Simulation summary

At the DFT (PBEsol) level, GaAlN2 (Cm) (+1% uniaxial strain along [010], other dimensions held) shows a hole mass (harmonic mean over directions) of 0.597 m_e, an energy relative to the unstrained cell of 1.152 meV/atom and a uniaxial stress, positive in tension of 3.556 GPa.
At the DFT (PBE) level, sulvanite-type copper niobium sulfide shows a hole mass (harmonic mean over directions) of 0.831 m_e.
According to PBE+U, Sr2ZrTiO6 (P4/mbm) (remark: doubtful) has a hole mass (harmonic mean over directions) of 0.796 m_e.
According to revTPSS, orthorhombic yttrium chromite ((100) biaxial strain, ε = +1%) (remark: not the ground state) has a hole mass (harmonic mean over directions) of 2.379 m_e and a largest spin moment on one atom of 2.769 μB. When YCrO3 (Pnma) is measured, the ordered moment is 2.45 μB (for Cr, at 12 K, by neutron diffraction, on a powder).
At the DFT-LDA level, Mg6HgTe7 (R3m) (on the lattice of Cd6HgTe7) shows a hole mass (harmonic mean over directions) of 0.264 m_e.
At the DFT-LDA level, Sb2SSeTe (#160) shows a hole mass (harmonic mean over directions) of 0.196 m_e.
According to DFT-LDA, TiO2 (titanium dioxide) (#180) (remark: doubtful) has a hole mass (harmonic mean over directions) of 1.658 m_e. When TiO2 (anatase, I41/amd) is measured, the hole mass is 0.8 m_e (298 K).
At the DFT (PBE) level, In3GaP4 (#8) ((100) biaxial strain, ε = +0.5%) shows a hole mass (harmonic mean over directions) of 0.134 m_e, an energy relative to the unstrained cell of 0.503 meV/atom and a mean in-plane stress, positive in tension of 0.680 GPa.
At the optB88-vdW level, Mg2Zn2S3Se (#38) ((100) biaxial strain, ε = +2%) shows a hole mass (harmonic mean over directions) of 0.509 m_e, an energy relative to the unstrained cell of 6.056 meV/atom and a mean in-plane stress, positive in tension of 2.107 GPa.
According to DFT (PBEsol), Sr3Mn2O8 (R-3m) has a hole mass (harmonic mean over directions) of 2.069 m_e and a largest spin moment on one atom of 1.580 μB.
At the DFT (PBEsol) level, In3GaAl2N6 (#156) (P3m1 configuration, 12% heteroatomic pairs) shows a hole mass (harmonic mean over directions) of 0.483 m_e and an energy relative to the P3m1 order with 25% unlike pairs of -2.685 meV/atom.
At the GLLB-SC level, Sn4S5Se3 (#156) ((0001) biaxial strain, ε = +2%) shows a hole mass (harmonic mean over directions) of 0.734 m_e.
According to DFT-LDA, SrAl2ZrO6 (I-42m) has a hole mass (harmonic mean over directions) of 0.969 m_e.
At the LAK level, MgZnSe2 (#156) shows a hole mass (harmonic mean over directions) of 0.447 m_e and an energy relative to the R3m structure of 1.87 meV/atom.
According to rev-vdW-DF2, GaBP2 (#187) has a hole mass (harmonic mean over directions) of 0.647 m_e, a shear modulus (Hill average) of 23.29 GPa, a Young's modulus (Hill average) of 60.50 GPa, an elastic constant C11 of 234.5 GPa and an elastic constant C12 of 119.4 GPa.
At the DFT-LDA level, CaMnSe2 (#141) (remark: doubtful) shows a hole mass (harmonic mean over directions) of 0.612 m_e.